Calculated properties

At the SCAN level, AlIn5N6 (P-4m2, No. 115) shows a volume of 15 Å³ per atom.
According to r2SCAN+rVV10, Cu4OSe (P-43m, No. 215) has a volume of 17 Å³ per atom.
At the MACE-MPA-0 (machine-learned potential) level, GaO3Sc (Cm, No. 8) shows a volume of 12 Å³ per atom.
According to SevenNet-0 (machine-learned potential), karrooite (MgTi2O5) (Cmcm) has a volume of 12 Å³ per atom. When it is measured, the volume is 11.37 Å³/atom (diffraction).
According to PBEsol, AuLiSn2 (P-3m1, No. 164) has a volume of 22 Å³ per atom.
According to PBE, AsMnRu (P-62m, No. 189) has a volume of 15 Å³ per atom. As measured, AsMnRu (P-62m) has a volume of 14.76 Å³/atom (diffraction).
According to SevenNet-l3i5 (machine-learned potential), cubic perovskite O3SnSr has a volume of 14 Å³ per atom. In experiments on O3SnSr (Pnma), the volume is 13.07 Å³/atom (diffraction).
According to PBE, AlRuW (P-62m, No. 189) has a volume of 15 Å³ per atom.
At the PBE level, RuRh3 (Pm-3m) shows a volume of 14 Å³ per atom.
According to PBE, TiVCo2Si2 (Pmn21) has a volume of 13 Å³ per atom.
At the PBE+D3(BJ) level, SSeSn (C2/m, No. 12) shows a volume of 24 Å³ per atom.
According to PBEsol, HfZrGe2O8 (Pm) has a volume of 11 Å³ per atom.
At the PBEsol level, EuPtAl3 (Fmm2) shows a volume of 20 Å³ per atom.
According to WC, HfNbO6Sr2 (P4/mmm, No. 123) has a volume of 13 Å³ per atom.
According to PBE, α-GeTe has a volume of 28 Å³ per atom. As measured, GeTe (Fm-3m) has a volume of 26.81 Å³/atom (diffraction).
At the PBEsol level, BiO8P2Sb (Pm, No. 6) shows a volume of 13 Å³ per atom.
According to PET-MAD-S 1.6 (machine-learned potential), CaLiMg2 (P4/mmm, No. 123) has a volume of 26 Å³ per atom.
At the PBE level, CdN2Si (R3m, No. 160) shows a volume of 13 Å³ per atom.
According to r2SCAN, layered Cs3I9Sb2 has a volume of 47 Å³ per atom. Measurements on it find a volume of 46.04 Å³/atom (diffraction).
According to r2SCAN+rVV10, CGe2Si5 (P-42m, No. 111) has a volume of 18 Å³ per atom.
At the PET-OMat-S (machine-learned potential) level, Ag2Th (P6/mmm, No. 191) shows a volume of 23 Å³ per atom. Experiment gives it a volume of 22.65 Å³/atom (diffraction).
At the PBE level, AsPTa2 (Imm2, No. 44) shows a volume of 17 Å³ per atom.
According to PBEsol, half-Heusler MnPtSb has a volume of 19 Å³ per atom. Measurements on it find a volume of 19.96 Å³/atom (diffraction).
At the PET-OMAD-S (machine-learned potential) level, B2 AlRu shows a volume of 13 Å³ per atom. In the lab, it shows a volume of 13.39 Å³/atom (diffraction).